formula & space group & case & functional & remark & maximum zone-center phonon frequency (no LO-TO splitting) [1/cm] & measured \\
\hline
NaH2N & P-421m & - & r2SCAN+D3(BJ) & without LO-TO splitting & 3391 & NaH2N (Fddd): highest zone-centre phonon 3258 cm⁻¹ (powder, 295 K, Raman spectroscopy) \\
PtZrSi & Pnma & - & PBEsol & without LO-TO splitting & 388 & - \\
BeZnSi2As4 & I-4 & - & PET-MAD-S 1.6 (machine-learned potential) & without LO-TO splitting & 516 & - \\
Pb₂PtCaO₆ & Cmmm & +1.5% uniaxial strain along [100] & r²SCAN & without LO-TO splitting & 609 & - \\
InGaSTe & P-3m1 & - & HSE06+D3(BJ) & without LO-TO splitting & 296 & - \\
Ga₂In₂N₃As & Pmm2 & +3.6% biaxial strain in the (010) plane & GFN1-xTB (tight binding) & without LO-TO splitting & 420 & - \\
WMgBa₂O₆ & Fm3̄m & on the lattice of Ba2CdWO6 & r²SCAN & without LO-TO splitting & 750 & unstrained WMgBa2O6 (Fm-3m): highest zone-centre phonon 812 cm⁻¹ (powder, Raman) \\
PbRhMnTi & F4̄3m & - & vdW-DF3-opt1 & without LO-TO splitting & 218 & - \\
AlIrTaLi & F4̄3m & at 4 GPa & r²SCAN & without LO-TO splitting & 468 & - \\
Pd₂SrAs₂ & I4/mmm & - & PET-OMAD-S (machine-learned potential) & without LO-TO splitting & 211 & - \\
In₆NP₂As₃ & P3m1 & -1% biaxial strain in the (0001) plane & r²SCAN & without LO-TO splitting & 502 & - \\
HgCd₄SeTe₄ & I4̄ & - & PET-MAD-S 1.6 (machine-learned potential) & without LO-TO splitting & 165 & - \\
Mg3Cd3Se5Te & P3m1 & -1.6% uniaxial strain along [0001] & r²SCAN & without LO-TO splitting & 313 & - \\
MoNbTiSi & P4mm & - & HSE06 & without LO-TO splitting & 314 & - \\
B₂NP & P4̄m2 & - & PBEsol & without LO-TO splitting & 910 & - \\
Sn5Se3Te2 & Immm & - & r²SCAN & without LO-TO splitting & 144 & - \\
layered perovskite Nb₂Sr₂O₇ & Cmc2₁ & - & PBEsol & without LO-TO splitting & 844 & highest zone-centre phonon 864.9 cm⁻¹ (300 K, Raman scattering) \\
Li₂KF₃ & Immm & - & LDA & without LO-TO splitting & 519 & - \\
HfSi₂GeO₈ & Cmm2 & - & PET-OMAD-S (machine-learned potential) & without LO-TO splitting & 878 & - \\
Zn₄CdS₂Te₃ & R3m & - & Stillinger-Weber (force field) & without LO-TO splitting & 417 & - \\
D019 GaFe₃ & - & -1.6% biaxial strain in the (10-10) plane & PBEsol & without LO-TO splitting & 321 & - \\
MnAuS₂ & R3̄m & on the lattice of AuCoS2 & SevenNet-l3i5 (machine-learned potential) & without LO-TO splitting & 499 & - \\
Ge₃Si₇ & Imm2 & +0.5% uniaxial strain along [010] & Tersoff (force field) & without LO-TO splitting & 522 & Ge3Si7 (alloy, Fd-3m): highest zone-centre phonon 499 cm⁻¹ (film, Raman) \\
AgTi & Pmma & +1.2% biaxial strain in the (010) plane & EAM (force field) & without LO-TO splitting & 231 & - \\
Pt₂SrBaGe₆ & Amm2 & - & PET-OMat-S (machine-learned potential) & without LO-TO splitting & 228 & - \\
Cu₂Sn₃Al & Fmm2 & -3.6% uniaxial strain along [010], other dimensions held & r²SCAN & without LO-TO splitting & 207 & - \\
Zn₅STe₄ & R3m & - & Stillinger-Weber (force field) & without LO-TO splitting & 399 & - \\
AlPt₂MgCd & I4̄m2 & - & SevenNet-0 (machine-learned potential) & without LO-TO splitting & 340 & - \\
Zn₄CdSTe₄ & I4̄ & - & r²SCAN & without LO-TO splitting & 277 & - \\
SrSe₄ & C2/c & - & PBEsol & without LO-TO splitting & 219 & - \\
Mg4VO5 & I4/m & - & HSE06 & not the ground state; without LO-TO splitting & 562 & - \\
AlRh₂Li & Fm3̄m & - & GAM & without LO-TO splitting & 472 & - \\